| compound | space group | case | lab value | theory | remark | result |
|---|---|---|---|---|---|---|
| W3NbS7Se | P3m1 | +0.8% uniaxial strain along [11-20] | - | rev-vdW-DF2 | - | volume 18.7 Å³/atom |
| MoS2 | - | two-dimensional crystal | - | MACE-MPA-0 (machine-learned potential) | - | average two-dimensional elastic modulus E2D 75.61 N/m |
| Sb2Te3 | R-3m | -4.5% biaxial strain in the (0001) plane | unstrained Sb2Te3 (rhombohedral, R-3m): highest zone-centre phonon 165 cm⁻¹ (Raman spectroscopy) | MACE-MPA-0+D3(BJ) (machine-learned potential) | without LO-TO splitting | highest-frequency Γ mode without LO–TO splitting 184 cm^-1 |
| CdSnO2 | P4mm | - | - | PBE+D3(BJ) | - | E_form -1.02 eV atom⁻¹ |
| Cr2O3 | R-3c | -2% biaxial strain in the (10-10) plane | unstrained Cr2O3 (R-3c): band gap 3.35 eV | r2SCAN+rVV10 | - | computed band gap 2.48 eV |
| BiNbC2 | P63mc | at 2 GPa | - | HSE06+D3(BJ)-ATM | - | computed minimum direct energy gap 1.272 eV |
| Al2Cu3Co2 | R3m | +1% biaxial strain in the (0001) plane | - | EAM (force field) | - | energy difference ΔE with respect to the unstrained lattice 1.260 meV/atom; average in-plane stress (σxx + σyy)/2 (tensile > 0) 1.548 GPa |
| ZnGeN2 | P21/c | - | - | MACE-MPA-0 (machine-learned potential) | - | E_form -0.19 eV atom⁻¹ |
| hexagonal AlYO3 | - | - | - | MACE-MPA-0+D3(BJ) (machine-learned potential) | - | total-energy difference E − E_Pm-3m -1.98 meV/atom |
| BiInCu3Ni3 | Pm | - | - | SevenNet-l3i5 (machine-learned potential) | doubtful: it relaxed to a cell whose proportions differ from the given one's by over 8% | lowest zone-center optical phonon frequency (negative if imaginary) 37.04 cm^-1 |
| Ni8GeSi7 | Pm | +3% uniaxial strain along [100] | - | GFN1-xTB (tight binding) | doubtful: it relaxed to a cell whose proportions differ from the given one's by over 8% | energy difference ΔE with respect to the unstrained lattice 1.921 meV/atom; axial stress under uniaxial loading (tensile positive) 1.963 GPa |
| K2SbNbO6 | Pmm2 | - | - | r2SCAN meta-GGA | doubtful | directionally averaged hole effective mass (harmonic mean) 1.260 mₑ |
| NbTaO4 | P21/c | -0.5% biaxial strain in the (010) plane | - | r2SCAN meta-GGA | - | density of electronic states g(E) within roughly 0.4 eV on either side of the Fermi level 0.383 states/eV per atom; energy difference ΔE with respect to the unstrained lattice 0.474 meV/atom; average in-plane stress (σxx + σyy)/2 (tensile > 0) -1.397 GPa |
| cubic TiBaO3 | Pm-3m | +4.5% uniaxial strain along [001], other dimensions held | unstrained TiBaO3 (Pm-3m): band gap 3.41 eV (thermal gap from high-temperature equilibrium conductivity (above 600 C), conductivity minimum vs PO2) | GW (G0W0@PBEsol) | - | computed band gap 2.96 eV |
| TiHfO4 | F-43m | - | - | DFT (PBE) | - | computed minimum direct energy gap 3.999 eV |
| ZnHgSTe | R3m | at 6 GPa | - | DFT-LDA | without LO-TO splitting | highest-frequency Γ mode without LO–TO splitting 364 cm^-1 |